Ba<sub>3</sub>GaO<sub>5</sub> (space group No. 140) by r2SCAN -> density 6.02 g/cm³, energy above competing phases 56 meV/atom, cohesive energy 5.07 eV/atom, states at Fermi level 0.58 per eV per atom
AgMg<sub>2</sub>AlTe<sub>4</sub> (space group No. 121), (102) slab by the study of adsorption in HSE06+D4 (starting from r2SCAN+rVV10's structures) -> adsorption energy of O by HSE06+D4 0.72 eV, adsorption energy of S by HSE06+D4 -0.07 eV, adsorption energy of O less that of S by HSE06+D4 0.793 eV
scheelite-type HfSiO<sub>4</sub> (space group No. 88) by HSE06 -> computed band gap 6.8 eV [measured: HfSiO4 (amorphous): band gap = 6.0 eV]
cubic perovskite SrGeO<sub>3</sub> by DD-r2SCANH with spin-orbit coupling -> computed band gap 3.0 eV [measured: band gap = 2.8 eV (cubic perovskite)]
MnNi2 (space group P4/mmm), (113) surface by r2SCAN -> work function 4.7 eV
In<sub>8</sub>Mo<sub>12</sub>O<sub>47</sub> (space group No. 1) by r2SCAN -> volume 18 Å³ per atom
Sc<sub>2</sub>HfN (space group No. 71) by r2SCAN+rVV10 -> density 6.53 g/cm³, energy above competing phases 103 meV/atom, cohesive energy 6.01 eV/atom, states at Fermi level 0.80 per eV per atom
monoclinic Cu₂HgSnTe₃S (space group Cm) by HSE06 -> computed least direct gap 0.40 eV, computed band gap with spin-orbit coupling 0.22 eV
As<sub>2</sub>Te<sub>2</sub>Se (space group No. 166) by HSE06 -> computed least direct gap 0.76 eV
Hf9Mo4S (space group P63/mmc), neutral S vacancy, S-rich by r2SCAN -> defect formation energy 3.7 eV
Ba2InO3F (space group P4/nmm) by an optimally tuned hybrid with spin-orbit coupling -> computed band gap 4.4 eV [measured: band gap = 4.28 eV (powder, diffuse reflectance)]
CaY<sub>2</sub>S<sub>2</sub>F<sub>4</sub> (space group No. 139) by r2SCAN -> computed band gap 2.2 eV
Tm2MgTiO6 (space group P21/c), (111) surface by r2SCAN (remark: 4f levels left out) -> ionization potential 6.7 eV
InSbO2 (space group P63/mmc) by r2SCAN -> bulk modulus 127 GPa
NdAuSb<sub>2</sub> (space group No. 129) by r2SCAN+rVV10 (remark: 4f moments left out) -> net moment 0.0 μB per atom
YCr(BO<sub>3</sub>)<sub>2</sub> (space group No. 148), (10-14) slab by r2SCAN+U+rVV10 -> semilocal electron affinity 2.95 eV, semilocal ionisation energy 6.31 eV